Computed values

| Crystal | Symmetry | Case | Theory | Remark | Result | measured |
|---|---|---|---|---|---|---|
| GaAlInYO₆ | R3 | - | RPBE | - | calculated band gap E_g 2.94 eV | - |
| strontium pyroniobate | Cmc2₁ | biaxially strained by -1.5% in the (100) plane | r2SCAN meta-GGA | - | lattice parameter a 4.000 Å; cell parameter along the b axis 26.50 Å; lattice parameter c 5.651 Å; crystal density 5.246 g/cm³; average nearest-neighbour interatomic distance 2.011 Å; minimum first-shell distance around Nb 1.813 Å | Sr2Nb2O7 (Cmc21): a = 3.933, b = 26.726, c = 5.683 Å (diffraction, on the paper's own axes); unstrained Sr2Nb2O7 (Cmc21): density = 5.206 g/cm³ (from XRD lattice parameters) |
| Al₂GaYN₄ | Cm | - | PET-OMat-S (machine-learned potential) | - | cell volume per atom 12.8 Å^3/atom | - |
| FeSr₂H₆ | Fm3̄m | - | DFT (PBEsol) | - | lowest zone-centre optic mode frequency (negative when imaginary) 140.5 1/cm | - |
| PtTiCa₂O₆ | C2/m | biaxially strained by +1% in the (010) plane | DFT (PBE) | - | calculated band gap E_g 1.17 eV | - |
| PbVS₂ | P6₃/mmc | biaxially strained by -3% in the (112̄0) plane | PET-MAD-S 1.6 (machine-learned potential) | - | cell volume per atom 19.3 Å^3/atom | - |
| GeSi3O8 | P312 | - | WC | doubtful: it includes the strain energy of another functional's geometry | ΔE vs. P3 order -1.011 meV/atom | - |
| Sn₂GeC₅ | Pmm2 | - | DFT (PBE) | - | cell volume per atom 15.6 Å^3/atom | - |
| Ga₃AsSb₂ | P3m1 | - | MS2 | doubtful | density of states N(E) averaged over approximately E_F ± 0.2 eV 0.020 states/eV per atom | - |
| wurtzite AlN | P63mc | +1.6% biaxial strain in the (10-10) plane, other dimensions held | DFT (PBEsol) | - | average nearest-neighbour interatomic distance 1.907 Å; minimum first-shell distance around N 1.907 Å; maximum distance from N to its first-shell neighbors 1.926 Å | - |
| NaCl-type scandium monoselenide | - | - | DFT (PBEsol) | - | cell volume per atom 19.7 Å^3/atom | volume = 20.09 Å³/atom (diffraction) |
| Fe2CoPt5Ni2 | P4mm | +0.5% biaxial strain in the (100) plane | DFT (PBE) | - | density of states N(E) averaged over approximately E_F ± 0.2 eV 1.085 states/eV per atom; electron spin polarization in an energy window around E_F -50.69 %; maximum atom-resolved spin moment 2.976 Bohr magnetons; strain energy E_s 0.820 meV/atom; average in-plane stress (tensile positive) 1.976 GPa | - |